DFT results

PET-OMat-S (machine-learned potential) run on Fe7Cr6 (space group R-3m) finished: average volume per atom = 11.3 Å³/atom
r2SCAN+rVV10 run on MnPt9Sc2 (space group #139), I4/mmm ordered phase, 67% dissimilar pairs (remark: not the ground state) finished: computed electronic band gap = 0.00 eV
rev-vdW-DF2 run on Mo2Se3Te5W2 (space group #156) finished: E_f = -0.30 eV/atom
SevenNet-l3i5 (machine-learned potential) run on Mo3Sn2W3 (space group #148) finished: average volume per atom = 17.0 Å³/atom
r2SCAN run on PbPt3SbZn (space group #38) finished: average volume per atom = 19.8 Å³/atom
HSE06 run on Ni4Si3Ti (space group #35) finished: computed electronic band gap = 0.00 eV
r2SCAN+D3(BJ) run on Xe (space group #225), pressurized to 4 GPa finished: average volume per atom = 42.1 Å³/atom
LDA run on B2 VRu (space group Pm-3m), at 4 GPa finished: DOS near E_F (about ±0.2 eV) = 1.625 states/eV per atom, mean Fermi velocity ⟨v_F⟩ = 3.093 10⁵ m/s
r2SCAN0 run on PbV2O6 (space group P-31m) finished: computed minimum direct band gap = 2.745 eV; vs experiment: PbV2O6 (Pnma): band gap 2.6 eV
PET-OMAD-S (machine-learned potential) run on Sc5SiTe4 (space group #87), (001)-plane biaxial strain: +4.5%, cell clamped out of plane finished: elastic strain energy = 44.30 meV atom⁻¹, mean in-plane stress σ_∥ (positive = tensile) = 5.746 GPa
PBEsol run on MgCd2HgS4 (space group P3m1) finished: computed minimum direct band gap = 0.775 eV
BEEF-vdW run on Au6MnTa (space group #12) finished: DOS near E_F (about ±0.2 eV) = 0.495 states/eV per atom, spin polarization around the Fermi energy = -18.16 %, largest atomic spin magnetic moment = 4.136 μ_B
PBEsol run on CuInNi2 (space group #225) finished: DOS near E_F (about ±0.2 eV) = 0.605 states/eV per atom, mean Fermi velocity ⟨v_F⟩ = 5.007 10⁵ m/s
r2SCAN run on Ge2HgS4Sn (space group #65) finished: calculated density = 5.782 g/cm3, mean NN distance = 2.763 Å, cell parameter a = 7.778 Å, unit cell dimension b = 11.13 Å, c-axis length = 3.932 Å, mean Ge-site bond distance (CN = 6) = 2.771 Å
SevenNet-0 (machine-learned potential) run on HgS4Se2Zn5 (space group #156) (remark: without LO-TO splitting) finished: highest-frequency Γ mode without LO–TO splitting = 289 cm^-1
LDA run on GeLu (space group #63) finished: computed electronic band gap = 0.00 eV
r2SCAN run on alpha-C2SiTi3, (10-10) biaxial strain, ε = +2% finished: c-axis length = 18.04 Å, calculated density = 4.377 g/cm3, mean NN distance = 2.208 Å, smallest first-neighbour distance of titanium = 2.081 Å, largest Ti–ligand distance in the first coordination shell = 2.215 Å, perpendicular strain ε_⊥ along the (10-10) normal = -0.943 %; vs experiment: unstrained C2SiTi3 (312 MAX phase, P63/mmc): density 4.5 g/cm³; unstrained C2SiTi3 (P63/mmc): c = 17.675 Å
HSE03 run on Ge2O8TaY (space group #119), under uniaxial strain of +3% in the [001] direction finished: computed minimum direct band gap = 4.803 eV
HSE06 run on TaMnNiRh (space group I-4m2) (remark: doubtful: it relaxed to a cell whose proportions differ from the given one's by over 8%) finished: average volume per atom = 14.2 Å³/atom
r2SCAN run on AuCo2Sn4 (space group #166), pressurized to 10 GPa finished: cell parameter a = 4.053 Å, c-axis length = 26.53 Å, calculated density = 10.43 g/cm3, mean NN distance = 2.556 Å, smallest first-neighbour distance of tin = 2.524 Å, largest Sn–ligand distance in the first coordination shell = 3.112 Å
r2SCAN run on AgAuIn2Pd2 (space group #156), (0001) biaxial strain, ε = +3% finished: computed electronic band gap = 0.00 eV
HSE06 run on BPdPt (space group #8) (remark: doubtful: it includes the strain energy of another functional's geometry) finished: total energy with respect to the Pmn21-ordered phase = -0.554 meV atom⁻¹
PET-OMat-S (machine-learned potential) run on Ge4Si7Sn (space group #156) finished: average volume per atom = 22.5 Å³/atom
PBEsol run on Au3Cu (space group #11) finished: average volume per atom = 15.7 Å³/atom; vs experiment: Au3Cu (Pm-3m): volume 15.58 Å³/atom (diffraction)